Calculated properties

At the PET-MAD-S 1.6 (machine-learned potential) level, the (100) surface of orthorhombic ordered W0.25Mo0.75C (space group No. 44) (film thickness 5.8 Å) shows a surface energy of 3.55 J/m2.
Measurements on bulk MoTe2 (P63/mmc) find a smallest direct gap of 1.03 eV (room-temperature photoluminescence). At the r2SCAN level, a two-dimensional crystal of 3R-MoTe2 (3 layers thick) shows a calculated direct gap Eg,dir of 1.041 eV.
At the LAK level, the (100) surface of orthorhombic Fe1 S1 Te1 (space group No. 31) (film thickness 5.4 Å) (remark: doubtful: it includes the strain energy of another functional's geometry) shows a surface energy of 1.04 J/m2.
At the PET-MAD-S 1.6 (machine-learned potential) level, the (11-20) surface of rhombohedral C1 Ge1 Si2 (space group No. 160) (film thickness 8.5 Å) shows a surface energy of 0.60 J/m2.
At the PBE level, a (110) thin film of Nb (thickness ≈ 12 Å) shows a unit cell dimension a of 3.305 angstrom, a b-axis lattice constant of 4.674 angstrom, a mean nearest-neighbour (NN) spacing of 2.792 angstrom and a thickness excluding van der Waals radii of 9.134 angstrom.
According to PBEsol, the (110) surface of MnAu4 (space group I4/m) (9.1 Å film) has a net magnetization of 0.87 μB/atom.
At the PBE level, the (001) surface of tetragonal Te4 Ti5 (space group No. 87) (film thickness 3.7 Å) shows an E_vac − E_VBM of 3.97 eV.
At the PBEsol level, In3GaP4 (space group Amm2) shows a Hill-averaged shear modulus GH of 35.65 GPa, a Hill-averaged Young's modulus of 91.43 GPa, an isotropic Poisson ratio (VRH) of 0.282, a theoretical Vickers hardness (Hv, empirical model) of 5.383 GPa, a longitudinal sound velocity vl (polycrystalline) of 5.028 km s⁻¹ and a S-wave velocity of the polycrystalline material of 2.769 km s⁻¹.
At the PBEsol level, a neutral S interstitial in rock-salt MgS (space group Fm-3m) (32-atom cell, Mg-rich) shows a formation energy of 5.54 eV.
At the PBE level, tetragonal ordered Cs0.5Li0.5Br (space group No. 129) shows an average volume per atom of 34.7 Å^3/atom.
According to GFN1-xTB (tight binding), rhombohedral C5 Si4 Ta1 (space group No. 160) has an electronic DOS in a window of about ±0.4 eV centered on the Fermi energy of 0.230 states/eV per atom.
At the PBE level, rock-salt InAs shows an electronic DOS in a window of about ±0.2 eV centered on the Fermi energy of 0.610 states/eV per atom and a mean Fermi velocity ⟨vF⟩ of 7.872 10⁵ m/s.
At the PET-OMat-S (machine-learned potential) level, GeAlAsSe (space group P4/mmm) shows an average volume per atom of 20.4 Å^3/atom.
At the PBEsol level, monoclinic Al4 Ni3 (space group No. 12) shows a unit cell dimension a of 11.28 angstrom, a b-axis lattice constant of 3.841 angstrom, a lattice parameter c of 4.759 angstrom, a ρ of 4.806 g cm⁻³, a mean nearest-neighbour (NN) spacing of 2.394 angstrom and a conventional unit cell angle β of 107.8 °.
At the PBE+D3 level, the (100) surface of lautite (CuAsS) (space group No. 62) (film thickness 16.8 Å) shows an electron work function of 4.27 eV.
According to PBE, the (001) surface of orthorhombic K2 Sn1 Te3 (space group No. 64) (film thickness 4.4 Å) has an E_vac − E_VBM of 5.39 eV.
According to PBEsol, silver subfluoride (Ag2F) (space group No. 164) has an electronic DOS in a window of about ±0.4 eV centered on the Fermi energy of 0.122 states/eV per atom.
At the r2SCAN+D3(BJ) level, the point defect As_S (next to 4 Y) in orthorhombic Cu1 K1 S4 Y2 (space group No. 63) (1/16 substitution) shows a net spin magnetisation per cell of 0.978 μB and a maximum spin magnetic moment on a single atom of 0.356 μB.
According to PBE, a two-dimensional crystal of trigonal S1 Te1 W1 (space group No. 164) (2 layers thick) has a hole conductivity effective mass (directional harmonic mean) of 0.455 m0.
At the LDA+U level, the (100) surface of tetragonal Bi2 Nb1 O8 V1 (space group No. 119) (film thickness 3.7 Å) (remark: doubtful: it includes the strain energy of another functional's geometry) shows a surface energy of 0.57 J/m2.
According to MACE-MPA-0 (machine-learned potential), trigonal Al2 C1 Mo4 N1 (space group No. 164) has a ΔEf of -0.19 eV/atom.
At the HSE06 level, the point defect Sb_Se in monoclinic Cd3 Se1 Te2 (space group No. 8) (1/5 substitution) shows a calculated widest DOS gap near the Fermi level EF of 0.702 eV, a calculated highest occupied to lowest unoccupied eigenvalue gap of 0.147 eV and a maximum spin magnetic moment on a single atom of 0.202 μB.
According to PBEsol, the (11-20) surface of AgInSn (space group P3m1) (8.7 Å film) has an electron work function of 4.20 eV.
At the PBEsol level, the point defect Sc_Ba in tetragonal Ba2 O6 Sn1 Zr1 (space group No. 123) (1/6 substitution) shows a substitution energy of 1.77 eV.